Calculated properties

MACE-MPA-0 (machine-learned potential) gives chalcopyrite ZnGeP2 (I-42d) a mean atomic volume of 20.6 A^3/atom. In experiments on ZnGeP2 (I-42d), the volume is 20.05 Å³/atom (diffraction).